| Crystal | Symmetry | Case | expt. | Theory | Remark | Result |
|---|---|---|---|---|---|---|
| SnPb3O4 | I4mm | - | - | DD-RSH-CAM | - | computed smallest direct gap 3.064 eV |
| Zn2Cd3PbSe6 | Cm | - | - | r²SCAN+SOC | doubtful | hole mass (harmonic mean over directions) 1.380 m_e |
| RhLiRb2Br6 | P-3m1 | - | - | HSE06 hybrid DFT | - | lattice constant a 7.460 Å; lattice constant c 6.521 Å; density 4.016 g/cm³; mean distance to the nearest neighbour 2.736 Å; mean distance from Rb to its 9 nearest neighbours 3.691 Å |
| Pd | Fm-3m | -1.6% strain applied along the [111] axis | unstrained Pd (Fm-3m): volume 14.71 Å³/atom (diffraction) | DFT (PBEsol) | - | volume 14.5 Å³ per atom |